Simulation summary

We ran linear response in r²SCAN on beta-Sn (mu star: 0.09) and found that its λ_ep (r2SCAN) is 0.78. In experiments on it, the electron–phonon coupling constant is 0.72 (inversion of superconducting tunnelling spectra).